First-principles data

MnCoPd3Ni3 (P-4m2), +1.5% (100) biaxial strain
functional: PW91
calculated band gap: 0.00 eV

Er2Ni3Si5 (Ibam)
functional: DFT-PBE
lattice constant a: 9.571 Å
lattice constant b: 11.06 Å
lattice constant c: 5.611 Å

zinc-blende WN
functional: PET-OMat-S (machine-learned potential)
energy relative to the wurtzite structure: 273.3 meV/atom

Na3AsS4 (P-43m)
functional: DFT-PBEsol
volume: 39.8 Å³ per atom

Ag9In2Ga (P2/m)
functional: MACE-MPA-0 (machine-learned potential)
remark: doubtful
bulk modulus: 72 GPa

TaNb3V2C6 (C2/m), +0.8% uniaxial strain along [010]
functional: PET-MAD-S 1.6 (machine-learned potential)
volume: 10.6 Å³ per atom

Hf3ZrN2 (Amm2), at 20 GPa
functional: DFT-PBEsol
volume: 14.1 Å³ per atom

zeta-Mn2N, +2.4% [001] uniaxial strain
functional: PW91
density of states within about 0.4 eV of the Fermi level: 0.872 states/eV per atom
spin polarisation near the Fermi level: 4.54 %
largest spin moment on one atom: 1.989 μB
experimental value: unstrained Mn2N (ξ-Fe2N type, Pbcn): ordered moment 1.4 μB (for Mn, 230 K, neutron diffraction)

B2 PdCu (Pm-3m)
functional: LAK
mean Fermi velocity: 4.821 10⁵ m/s

Al2AsN (P4/mmm), -4.5% [100] uniaxial strain
functional: DFT (LDA)
volume: 13.0 Å³ per atom

ZnV2O6 (C2), at p = 20 GPa
functional: DFT (LDA)
volume: 9.2 Å³ per atom
experimental value: ZnV2O6 (C2) at ambient pressure: volume 11.07 Å³/atom (diffraction)

CdSnSi2O6 (C2/c), +2.4% biaxial strain in the (001) plane, other dimensions held
functional: HSE06@PBE
calculated band gap: 3.92 eV

RuPtGeSi (P21)
functional: PET-OMat-S (machine-learned potential)
bulk modulus: 190 GPa

Al2AsSb (R3m)
functional: DFT (LDA)
lowest optical phonon at the zone centre (negative if imaginary): 57.46 cm⁻¹

GeSi7 (I-42m)
functional: DFT-PBEsol
calculated band gap: 0.37 eV

Li4SrSe2I2 (P4/mmm), +2% [110] uniaxial strain, lateral dimensions fixed
functional: DFT-PBE
hole mass (harmonic mean over directions): 0.703 m_e

Ge3Hf3N8 (Cc)
functional: DFT-PBE
mean distance from the Hf site to its 4 nearest neighbours: 2.055 Å

PbTiN2 (R-3m)
functional: DFT-PBE
volume: 13.2 Å³ per atom

InGaAs2 (P3m1), +0.8% (0001) biaxial strain
functional: DFT (r2SCAN)
lowest optical phonon at the zone centre (negative if imaginary): 38.29 cm⁻¹

WMoSe2Te2 (P-6m2)
functional: SevenNet-0+D3(BJ) (machine-learned potential)
bulk modulus: 63 GPa

YNbO4 (P21), +0.75% [001] uniaxial strain
functional: DFT-PBEsol
mean electron mass: 1.61 electron masses

AgLiTa2O6 (Cmmm), at 12 GPa
functional: DFT-PBE
volume: 11.3 Å³ per atom

InB5N6 (Amm2)
functional: revPBE
calculated smallest direct gap: 0.901 eV

Mo3IrO8 (R-3)
functional: DFT-PBE
volume: 10.3 Å³ per atom